tetragonal SrNbRu2Si2 (P4mm, tetragonal), Zr-on-Nb substitution, substitution level 1/4 by PBE → substitution energy -1.38 eV
monoclinic Hg2P3Cl (C2/c, monoclinic), (001)-oriented surface, film 15.0 angstroms in thickness by PBEsol → work function φ 5.36 eV
orthorhombic ordered Sn0.5Ge0.5Se0.5Te0.5 (Pmc21, orthorhombic) by GLLB-SC → orientationally averaged effective hole mass (harmonic average) 0.309 m_0
L-antimony(III) oxyfluoride, neutral Sb vacancy, 24-site supercell by PBEsol+D3(BJ) → total spin magnetic moment of the cell 1 μ_B, max. atomic spin moment ms 0.262 μ_B
monoclinic tungsten diphosphide by PBEsol → volume 14.5 Å3/atom [lab value: volume 14.60 Å³/atom (diffraction)]
Pb4TeSe3 (C2/m) by HSE06 → calculated band-gap energy 0.92 eV
Mo6SnS8 (R-3) by GFN1-xTB (tight binding) (remark: doubtful: the average over energy may be far from the value at the Fermi level itself, and can even change the other way) → D(E) averaged from about 0.4 eV below to about 0.4 eV above EF 0.577 states/eV per atom
NiFe (P4/nmm) by PBE → magnetic moment 1.55 Bohr magnetons per atom [lab value: Fe0.5Ni0.5 (alloy, Fm-3m): saturation moment per atom 1.56 μB (single crystal, 300 K, disordered, volume magnetization)]
rhombohedral CdHgAsI (R3m, rhombohedral) by LDA → lowest zone-center optical phonon frequency (negative if imaginary) 24.36 1/cm
orthorhombic ZrPtSi2 (Pmn21, orthorhombic), (100)-oriented surface, film 8.1 angstroms in thickness by LDA → mean nearest-neighbour distance 2.518 Å, film thickness t from the outermost nuclear positions 6.251 Å, shortest interatomic distance d_min 2.442 Å
trigonal CdZn5STe5 (P3m1, trigonal), In-on-Cd substitution, substitution level 1/4 by LDA (remark: doubtful: it includes the strain energy of another functional's geometry) → substitution energy 0.72 eV
monoclinic BiSbSeTe2 (P21/m, monoclinic), ultrathin sheet, 1L nanosheet by r2SCAN+rVV10 (remark: doubtful: it includes the strain energy of another functional's geometry) → E_f -0.18 eV atom⁻¹
NbSSe (P3m1) by PBE+D3(BJ) → calculated band-gap energy 0.00 eV
monoclinic ordered In0.4Ga0.2Al0.4P (Cm, monoclinic), neutral Al self-interstitial, 30-atom cell, chemical potentials of the pure elements by SCAN (remark: doubtful: it includes the strain energy of another functional's geometry) → formation enthalpy 3.00 eV
tetragonal LiBi (P4/mmm, tetragonal), (110)-oriented surface, film 7.1 angstroms in thickness by WC (remark: doubtful) → D(E) averaged from about 0.2 eV below to about 0.2 eV above EF 0.502 states/eV per atom
monoclinic ordered Ge0.5Si0.5O2 (C2, monoclinic), neutral F in an interstitial position, 36-atom cell, chemical potentials of the pure elements by PBE (remark: doubtful: it includes the strain energy of another functional's geometry) → formation enthalpy 0.01 eV
ZnTe (zinc telluride), (110)-oriented surface, film 4.3 angstroms in thickness by PBE (remark: doubtful: it includes the strain energy of another functional's geometry) → surface energy per unit area 0.18 J m⁻² [lab value: surface energy 0.56 J/m² ((110) face, fracture energy, fracture experiments)]
ZrVS4 (P-6m2), P substituting for S (next to 3 Zr), under +1% of biaxial strain in the (0001) plane, 1 in 16 by LDA → D(E) averaged from about 0.4 eV below to about 0.4 eV above EF 0.553 states/eV per atom, spin polarization near EF -12.58 %, total spin magnetic moment of the cell 2.205 μ_B, max. atomic spin moment ms 0.572 μ_B
hcp Ru (P63/mmc) by AM05 → D(E) averaged from about 0.4 eV below to about 0.4 eV above EF 0.768 states/eV per atom
monoclinic Sc2ZnSiO6 (P21/c, monoclinic), neutral Si-on-Zn antisite defect, 40-atom cell, chemical potentials of the pure elements by MACE-MPA-0 (machine-learned potential) → formation enthalpy 0.30 eV
CuPt-ordered In2SbAs (R3m), (11-20) surface, 8.9 Å film by HSE06 → CBM depth below vacuum 3.73 eV
In3As2Sb (P3m1), (11-20) surface, 4.4 Å film by PBEsol → CBM depth below vacuum 3.68 eV
tetragonal IrCuAl2 (P4/mmm, tetragonal), (110)-oriented surface, film 8.4 angstroms in thickness by PBEsol → work function φ 4.85 eV
β-lithium sulfate, (100)-oriented surface, film 8.1 angstroms in thickness by HSE06@PBE → CBM depth below vacuum 1.00 eV